formula & space group & method & volume [Å³ per atom] & lab value \\
\hline
antiperovskite SnBa$_{3}$O & Pm-3m, no. 221 & MACE-MPA-0 (machine-learned potential) & 33.2 & volume = 32.34 Å³/atom (diffraction) \\
Pb4Bi2IBr & P2/m & PET-MAD-S 1.6 (machine-learned potential) & 37.1 & - \\
Hf2VS2Se4 & Cm & rev-vdW-DF2 & 22.2 & - \\
Li9SiGe2 & Immm & r2SCAN & 14.6 & - \\